Calculated properties

With AK13, we obtain for Te substituting for Se (site 1 of 3) in Zn7S4Se3 [R3m] (1 in 9) a calculated largest eigenvalue gap in the neighborhood of the Fermi level of 2.582 eV and a calculated highest occupied to lowest unoccupied eigenvalue gap of 2.582 eV. Calculations on orthorhombic Cd2 S3 Se1 Zn2 [Amm2] with r²SCAN yield a calculated largest eigenvalue gap in the neighborhood of the Fermi level of 1.533 eV and a calculated highest occupied to lowest unoccupied eigenvalue gap of 1.533 eV. With HSE, we obtain for the point defect Hg_{Zn} in orthorhombic F1 H1 O1 Zn1 [Pnma] (1 out of 8) a calculated largest eigenvalue gap in the neighborhood of the Fermi level of 3.803 eV and a calculated highest occupied to lowest unoccupied eigenvalue gap of 3.803 eV. In the lab, undoped F1 H1 O1 Zn1 (Pna21) shows an optical gap of 3.25 eV (298 K, indirect transition assumed, UV-Vis Tauc plot). Calculations on hexagonal I1 O1 Rb3 [P63/mmc] with HSE yield a calculated largest eigenvalue gap in the neighborhood of the Fermi level of 2.050 eV and a calculated highest occupied to lowest unoccupied eigenvalue gap of 2.050 eV. Calculations on the neutral point defect V_{P} (site 1 of 3) in monoclinic ordered In0.4Ga0.6P [C2] (30-atom host supercell) with GGA-PBEsol yield a calculated largest eigenvalue gap in the neighborhood of the Fermi level of 0.838 eV and a calculated highest occupied to lowest unoccupied eigenvalue gap of 0.000 eV. In the lab, In0.4Ga0.6P (alloy, F-43m) shows an optical gap of 1.85 eV (approximate, 3.5-4 nm film made by ion implantation on GaP(111), optical absorption). With MS-PBEl, we obtain for the neutral point defect O_{i} in monoclinic Cr1 H1 O2 [Cc] (32-atom host supercell) a calculated largest eigenvalue gap in the neighborhood of the Fermi level of 2.093 eV and a calculated highest occupied to lowest unoccupied eigenvalue gap of 2.093 eV. Experiment gives Cr1 H1 O2 (phase not stated) an optical gap of 3.0 eV (n-type inner layer of passive film on Cr, pH 8.5 buffer, photocurrent spectroscopy). With HSE, we obtain for the point defect Mn_{Al} in chalcopyrite copper aluminium ditelluride (1 out of 10) (remark: doubtful: the step to a band edge, which was taken from another method's bands, may not hold here) a calculated largest eigenvalue gap in the neighborhood of the Fermi level of 1.768 eV. Experimentally, undoped CuAlTe2 (I-42d) has a band gap of 2.06 eV (approximate). Calculations on the point defect As_{S} in tetragonal B1 Cu2 In1 S4 [I-4] (1 out of 20) with HSE yield a calculated largest eigenvalue gap in the neighborhood of the Fermi level of 1.317 eV, a calculated highest occupied to lowest unoccupied eigenvalue gap of 0.680 eV, a net μ_spin per cell of 1 Bohr magnetons and a max. atomic spin moment ms of 0.174 Bohr magnetons. Calculations on rhombohedral I6 La1 Na2 Tl1 [R3] with GGA-PBEsol yield a calculated largest eigenvalue gap in the neighborhood of the Fermi level of 2.799 eV and a calculated highest occupied to lowest unoccupied eigenvalue gap of 2.799 eV. Calculations on the point defect Ga_{Ti} in ilmenite-type nickel titanium trioxide (1 out of 8) with GAM (remark: not the ground state) yield a calculated largest eigenvalue gap in the neighborhood of the Fermi level of 0.764 eV and a calculated highest occupied to lowest unoccupied eigenvalue gap of 0.000 eV. Calculations on the point defect Ti_{Zn} in spinel zinc gallium oxide (dopant: Ti, 25%) with revM06 (remark: doubtful: the moment doesn't fit the electron count, so bands are partly filled on this k-mesh) yield a calculated largest eigenvalue gap in the neighborhood of the Fermi level of 3.926 eV, a calculated highest occupied to lowest unoccupied eigenvalue gap of 0.000 eV, a net μ_spin per cell of 1.75 Bohr magnetons and a max. atomic spin moment ms of 1.511 Bohr magnetons. With r2SCAN0, we obtain for cinnabar-phase cadmium(II) telluride a calculated largest eigenvalue gap in the neighborhood of the Fermi level of 1.815 eV and a calculated highest occupied to lowest unoccupied eigenvalue gap of 1.815 eV. As measured, CdTe (zinc blende, F-43m) has a band gap of 1.47 eV (298 K). Calculations on kesterite copper zinc tin selenide [I-4] with DFT-LDA yield a calculated largest eigenvalue gap in the neighborhood of the Fermi level of 0.292 eV. In experiments on Cu2ZnSnSe4 (I-4), the band gap is 1.0 eV. Calculations on a neutral Li interstitial in AgTlI2 [I4/mcm] (32-atom cell) with vdW-DF-C09 yield a calculated largest eigenvalue gap in the neighborhood of the Fermi level of 1.649 eV and a calculated highest occupied to lowest unoccupied eigenvalue gap of 0.000 eV. Calculations on the point defect Cu_{Cd} in triclinic Cd1 Pb3 S1 Se3 [P1] (1 out of 4) with HSE yield a calculated largest eigenvalue gap in the neighborhood of the Fermi level of 1.179 eV and a calculated highest occupied to lowest unoccupied eigenvalue gap of 0.000 eV. Calculations on the neutral point defect S_{i} in monoclinic Au1 Na1 O8 S2 [P21/c] (48-atom host supercell) with HSE yield a calculated largest eigenvalue gap in the neighborhood of the Fermi level of 2.565 eV and a calculated highest occupied to lowest unoccupied eigenvalue gap of 1.955 eV. Calculations on the neutral point defect In_{V} in orthorhombic indium orthovanadate [Pnc2] (24-atom host supercell) with GGA-PBEsol yield a calculated largest eigenvalue gap in the neighborhood of the Fermi level of 2.032 eV and a calculated highest occupied to lowest unoccupied eigenvalue gap of 0.000 eV. With GAM, we obtain for chalcopyrite CuBSe2 a calculated largest eigenvalue gap in the neighborhood of the Fermi level of 1.758 eV and a calculated highest occupied to lowest unoccupied eigenvalue gap of 1.758 eV. Calculations on the neutral point defect V_{As} in monoclinic Al3 As1 In1 P3 [Cm] (48-atom host supercell) with DD-r2SCANH (remark: doubtful) yield a calculated largest eigenvalue gap in the neighborhood of the Fermi level of 1.124 eV. With HSE, we obtain for B substituting for Si in V2Si2O7 [C2/m] (1 in 6) (remark: doubtful: the cell isn't fully relaxed) a calculated largest eigenvalue gap in the neighborhood of the Fermi level of 1.087 eV, a calculated highest occupied to lowest unoccupied eigenvalue gap of 0.601 eV, a net μ_spin per cell of 11 Bohr magnetons and a max. atomic spin moment ms of 1.661 Bohr magnetons. Calculations on the point defect Ru_{In} (site 1 of 2) in cubic diindium trioxide (1 out of 16) with DFT-LDA yield a calculated largest eigenvalue gap in the neighborhood of the Fermi level of 1.207 eV and a calculated highest occupied to lowest unoccupied eigenvalue gap of 0.000 eV. Experimentally, undoped In2O3 (bixbyite, Ia-3) has a band gap of 2.9 eV (direct). With r2SCAN+rVV10, we obtain for the neutral point defect V_{Cr} in cubic Ag1 Al1 Cr4 S8 [F-43m] (28-atom host supercell) (remark: not the ground state) a calculated largest eigenvalue gap in the neighborhood of the Fermi level of 0.308 eV and a calculated highest occupied to lowest unoccupied eigenvalue gap of 0.173 eV. With HSE06+D3(BJ), we obtain for monoclinic In7 Se8 V1 [Cm] (dopants far apart) a calculated largest eigenvalue gap in the neighborhood of the Fermi level of 1.119 eV, a calculated highest occupied to lowest unoccupied eigenvalue gap of 1.119 eV, a net μ_spin per cell of 4 Bohr magnetons and a max. atomic spin moment ms of 1.997 Bohr magnetons. Calculations on a neutral Te-on-S antisite (site 2 of 2) in Zn4S3Te [P-4m2] (32-atom cell) with HISS+SOC yield a calculated largest eigenvalue gap in the neighborhood of the Fermi level of 2.350 eV and a calculated highest occupied to lowest unoccupied eigenvalue gap of 2.350 eV.